With PET-MAD-S 1.6 (machine-learned potential), we obtain for Cu5Ta [P6322] a C44 of 40.78 GPa, a Poisson's ratio (Voigt–Reuss–Hill average) of 0.337, a longitudinal sound speed in the polycrystalline material of 4.704 km/s, a transverse acoustic velocity vT in polycrystalline form of 2.333 km/s and a θD from the mean sound velocity of 334.3 K.
Calculations on WVCO [R3m] with PET-OMAD-S (machine-learned potential) yield a C44 of 45.51 GPa, a Poisson's ratio (Voigt–Reuss–Hill average) of 0.416, a longitudinal sound speed in the polycrystalline material of 4.815 km/s, a transverse acoustic velocity vT in polycrystalline form of 1.829 km/s and a θD from the mean sound velocity of 287.2 K.
With GFN1-xTB (tight binding), we obtain for Ga3PAs2 [I-4m2] a C44 of 39.56 GPa, a Poisson's ratio (Voigt–Reuss–Hill average) of 0.276, an empirically estimated Vickers hardness of 4.812 GPa, a longitudinal sound speed in the polycrystalline material of 4.731 km/s, a transverse acoustic velocity vT in polycrystalline form of 2.632 km/s and a θD from the mean sound velocity of 304.8 K.
With DFT-PBE, we obtain for B1 zirconium(III) nitride (at 10 GPa) a C44 of 125.9 GPa, a Poisson's ratio (Voigt–Reuss–Hill average) of 0.260, a longitudinal sound speed in the polycrystalline material of 8.310 km/s, a transverse acoustic velocity vT in polycrystalline form of 4.734 km/s and a θD from the mean sound velocity of 690.1 K. In the lab, ZrN (Fm-3m) at ambient pressure shows a C44 of 138 GPa (295 K, neutron scattering), a Poisson's ratio of 0.25 and a Debye temperature of 515 K (calorimetric).